First-principles data

Compound & Symmetry & Case & Theory & Remark & Result & observed \\
\hline
Si3GeSn2 (100) surface & Imm2, orthorhombic & 6.2 Å thick hydrogen-passivated film & PBE & - & ionization energy 4.59 eV & - \\
Al (111) surface & - & d_slab = 7.0 Å & r²SCAN & - & surface energy σ 0.90 J m-2 & Al (Fm-3m): mean surface energy = 1.08 J/m² (polycrystal) \\
In3P2As & Imm2, orthorhombic & - & RPBE & - & Voigt–Reuss–Hill shear modulus 27.95 GPa; Hill Young's modulus EH 70.48 GPa; Voigt-Reuss-Hill Poisson ratio ν_VRH 0.261; Vickers hardness predicted by an empirical model 4.220 GPa; polycrystalline longitudinal sound velocity 4.316 km s⁻¹; aggregate shear-wave velocity VS 2.454 km s⁻¹ & - \\
tantalum niobium vanadium oxide (TaNb2VO8) & C222, orthorhombic & - & SevenNet-0 (machine-learned potential) & doubtful: it relaxed to a cell whose proportions differ from the given one's by over 8% & Debye temperature derived from elastic moduli 284.1 K & - \\
orthorhombic PtSi (100) surface & - & d_slab = 11.2 Å & PET-OMAD-S (machine-learned potential) & - & surface energy σ 1.63 J m-2 & - \\
half-Heusler NiMnSb & - & Cu-for-Ni substitution, 12.5% Cu-doped & AM05 & - & D(E) averaged from about 0.4 eV below to about 0.4 eV above EF 0.314 states/eV per atom; total spin moment ms of the cell 33.03 Bohr magnetons; maximum local spin moment 3.703 Bohr magnetons & - \\
Nb3CN2 & Amm2, orthorhombic & - & PBE & - & mass density 7.489 g/cm³; average nearest-neighbor distance 2.098 angstrom; a-axis lattice constant 2.928 angstrom; lattice parameter b 9.229 angstrom; c 5.230 angstrom; mean separation ⟨d⟩ between niobium and its 3 closest neighbors 2.145 angstrom & - \\
NbSeSBr2 & C2/m & - & LDA & - & theoretical Eg 0.89 eV & - \\
Ru2GaAl & P4/mmm & (110) surface, 6.3 Å film & PBE & - & D(E) averaged from about 0.2 eV below to about 0.2 eV above EF 0.979 states/eV per atom & - \\
hafnium zirconium molybdenum carbide (Hf2Zr2MoC5) & R-3m, rhombohedral & neutral C monovacancy (next to 3 Hf and 3 Mo), 30 atoms/cell & PBEsol & doubtful: the k-mesh, or the interpolation on it, may be too coarse & D(E) averaged from about 0.4 eV below to about 0.4 eV above EF 0.235 states/eV per atom & - \\
V2AlC MAX phase & P63/mmc, hexagonal & neutral vanadium monovacancy, 32 atoms per supercell, pure elements as reference & PET-OMAD-S (machine-learned potential) & - & defect formation energy 3.79 eV & - \\
strontium calcium tantalum oxide (Sr2CaTa3O9) & P4/mmm, tetragonal & - & PBEsol & - & D(E) averaged from about 0.4 eV below to about 0.4 eV above EF 0.228 states/eV per atom & - \\
intermetallic NiFe & - & (110) film, thickness ≈ 9 Å, indexed as {100} in the underlying cubic cell, Ru substituted for the outermost Fe & PBEsol & doubtful & D(E) averaged from about 0.2 eV below to about 0.2 eV above EF 1.115 states/eV per atom; near-EF spin polarization -19.50 % & - \\
cesium potassium selenide (CsK3Se6) & Cm, monoclinic & - & PBEsol & - & enthalpy of formation -0.80 eV/atom & - \\
BN & P-6m2 & sheet, 1 layer & r²SCAN & - & theoretical Eg 5.25 eV & BN (P-6m2): optical gap = 5.83 eV (film, 1 layer, UV-vis absorption) \\
cadmium mercury telluride (CdHgTe2) & P-4m2, tetragonal & - & PBEsol & - & mass density 6.850 g/cm³; average nearest-neighbor distance 2.815 angstrom; mean separation ⟨d⟩ between mercury and its 4 closest neighbors 2.822 angstrom; mean separation ⟨d⟩ between cadmium and its 4 closest neighbors 2.813 angstrom & - \\